First-principles data

* ordered Cd0.4Hg0.2Zn0.4S (space group Cm, no. 8): PBE mean atomic volume 24 Å³ per atom
* SnSiGe2 (space group P3m1): PBEsol mean atomic volume 25 Å³ per atom
* cubic cadmium fluoride: PBE mean atomic volume 14 Å³ per atom [experimental value: volume = 13.03 Å³/atom (diffraction)]
* NiPdCoFe3 (space group Amm2, no. 38): EAM (force field) mean atomic volume 12 Å³ per atom
* CuAu-type In0.5Ga0.5P: GFN1-xTB (tight binding) mean atomic volume 24 Å³ per atom
* NbMo2VO8 (space group Cmm2, no. 35): CHGNet 0.3.0 (machine-learned potential) (remark: doubtful: it relaxed to a cell whose proportions differ from the given one's by over 8%) mean atomic volume 12 Å³ per atom
* tin (space group P63/mmc, no. 194): PBE mean atomic volume 37 Å³ per atom [experimental value: Sn (I41/amd): volume = 27.05 Å³/atom (diffraction)]
* MgAuCa6 (space group C2/m, no. 12): PBE mean atomic volume 35 Å³ per atom
* SnSi2 (space group C2/m, no. 12): PET-OMAD-S (machine-learned potential) mean atomic volume 24 Å³ per atom
* double perovskite Ba2LiReO6 (space group Fm-3m): PBEsol mean atomic volume 13 Å³ per atom
* AuIn2Ag2 (space group Fmm2): PBEsol mean atomic volume 19 Å³ per atom
* ordered Mg0.5Zn0.5SnO3 (space group R3, no. 146): PBEsol mean atomic volume 11 Å³ per atom
* CuCaP (space group P63/mmc, no. 194): r2SCAN mean atomic volume 18 Å³ per atom
* rutile molybdenum dioxide: PBEsol mean atomic volume 11 Å³ per atom [experimental value: volume = 11.02 Å³/atom (diffraction)]
* Al8Pt3CuTa4 (space group Immm, no. 71): PET-OMat-S (machine-learned potential) mean atomic volume 16 Å³ per atom
* NiCo5 (space group P2/m, no. 10): SevenNet-l3i5 (machine-learned potential) mean atomic volume 11 Å³ per atom
* graphite (carbon) (space group P63/mmc, no. 194): LDA mean atomic volume 8 Å³ per atom [experimental value: volume = 8.82 Å³/atom (diffraction)]
* Cs2SiAs2 (space group Ibam, no. 72): MACE-MPA-0 (machine-learned potential) mean atomic volume 36 Å³ per atom [experimental value: volume = 35.06 Å³/atom (diffraction)]
* CdO (space group Fm-3m): LDA mean atomic volume 13 Å³ per atom [experimental value: volume = 12.94 Å³/atom (diffraction)]
* AlAg3Cu2 (space group P2/m, no. 10): PET-MAD-S 1.6 (machine-learned potential) mean atomic volume 15 Å³ per atom
* ordered Ge0.5Si0.5S2 (space group I-4, no. 82): r2SCAN mean atomic volume 23 Å³ per atom
* AgAlSeS (space group I212121): PBEsol mean atomic volume 22 Å³ per atom
* GeSi2 (space group C2/c, no. 15): PET-MAD-S 1.6 (machine-learned potential) mean atomic volume 21 Å³ per atom
* zinc blende aluminum phosphide (space group F-43m, no. 216): MACE-MPA-0 (machine-learned potential) mean atomic volume 21 Å³ per atom